[PBEsol] LaPb2TaO6 [I4/m, No. 87], at 6 GPa: volume = 14.6 Å³ per atom
[TM] YCuSi [P4/nmm, No. 129], at 3 GPa: volume = 17.4 Å³ per atom; vs experiment: YCuSi (P63/mmc) at ambient pressure: volume 18.49 Å³/atom (diffraction)
[r2SCAN] La3YLu2O9 [P3m1, No. 156]: volume = 14.7 Å³ per atom
[PBEsol] Ag5PS4Cl2 [Amm2, No. 38]: volume = 20.5 Å³ per atom; vs experiment: volume 21.53 Å³/atom (diffraction)
[r2SCAN] PdAuAl2 [P4/mmm, No. 123]: volume = 15.1 Å³ per atom
[r2SCAN+D3(BJ)] CH3F2NOS [P-1, No. 2]: volume = 11.1 Å³ per atom
[PET-MAD-S 1.6 (machine-learned potential)] Nb4GaC3 [P63/mmc, No. 194], -1.6% (0001) biaxial strain: volume = 12.7 Å³ per atom
[LDA] ordered In0.5Al0.5Te [R3m, No. 160]: volume = 27.1 Å³ per atom
[r2SCAN+D3(BJ)] HfS3 [Cmcm, No. 63], +1% (010) biaxial strain: volume = 21.0 Å³ per atom
[r2SCAN] HgZnSTe [R3m, No. 160]: volume = 27.2 Å³ per atom
[r2SCAN] Mn5Co6Ge [Immm, No. 71], uniaxially strained by +1% along [001]: volume = 11.5 Å³ per atom
[PBEsol] TiAu2 [I4/mmm, No. 139]: volume = 16.4 Å³ per atom; vs experiment: volume 16.74 Å³/atom (diffraction)
[rev-vdW-DF2] TaNbVN3 [P3m1, No. 156], +1% (0001) biaxial strain: volume = 10.3 Å³ per atom
[MACE-MPA-0 (machine-learned potential)] CaInBr3 [Pnma, No. 62]: volume = 36.6 Å³ per atom
[r2SCAN] CsIF [I4/mmm, No. 139]: volume = 34.4 Å³ per atom
[rev-vdW-DF2] MnPdSeS3 [Cm]: volume = 17.9 Å³ per atom